DFT results

cubic zirconium dodecaboride (space group Fm3̄m), +1.2% isotropic strain within the (111) plane by CHGNet 0.3.0 (machine-learned potential) => V/N 7.9 Å^3/atom [observed: unstrained ZrB12 (Fm-3m): volume 7.81 Å³/atom (140 K, diffraction)]
hexagonal CFe₂Ga (space group P6₃/mmc) by MS1 (remark: not the ground state) => V/N 10.5 Å^3/atom
Li7Cu (space group Cmmm) by PBEsol => V/N 17.6 Å^3/atom
IrSnTe4 (space group C2) by r2SCAN => V/N 28.3 Å^3/atom
monoclinic C₁₀H₂₄N₂NiO₆ (space group C2), at 4 GPa by rVV10 => V/N 7.2 Å^3/atom [observed: C10H24N2NiO6 (C2) at ambient pressure: volume 8.98 Å³/atom (293 K, diffraction)]
tetragonal AlAuPt₂ (space group P4/mmm) by LDA => V/N 14.7 Å^3/atom
IrPdGe (space group P4/nmm), -1% biaxial strain in the (100) plane by PBEsol => V/N 15.3 Å^3/atom
trigonal S₄Se₂Ti₃ (space group P3m1) by rev-vdW-DF2 => V/N 20.3 Å^3/atom
orthorhombic CuMgSn₂ (space group Cmcm) by PET-OMat-S (machine-learned potential) => V/N 21.8 Å^3/atom
rhombohedral La₂MgO₆Sn (space group R3̄) by LDA => V/N 12.4 Å^3/atom
trigonal ordered Hf₀.₈Zr₀.₂S₁.₂Se₀.₈ (space group P3m1), at 2 GPa by r2SCAN+D3(BJ) => V/N 22.2 Å^3/atom
trigonal Ge₄Ir (space group P3₁21), +1% strain applied along the [112̄0] axis by PBEsol => V/N 17.4 Å^3/atom
Pd2Si (space group P63/mmc), at 5 GPa by PBEsol => V/N 13.5 Å^3/atom [observed: Pd2Si (P-62m) at ambient pressure: volume 13.94 Å³/atom (diffraction)]
orthorhombic Ba₃CuFe₂O₈ (space group Pmmm) by r2SCAN => V/N 13.1 Å^3/atom
triclinic ordered MgSi₀.₅Ge₀.₅PAs (space group P1), P1 atomic arrangement with 58% mixed pairs by PET-OMat-S+D3(BJ) (machine-learned potential) => V/N 22.4 Å^3/atom
ilmenite-type zinc metatitanate, +2% isotropic strain within the (0001) plane by MACE-MPA-0 (machine-learned potential) => V/N 11.0 Å^3/atom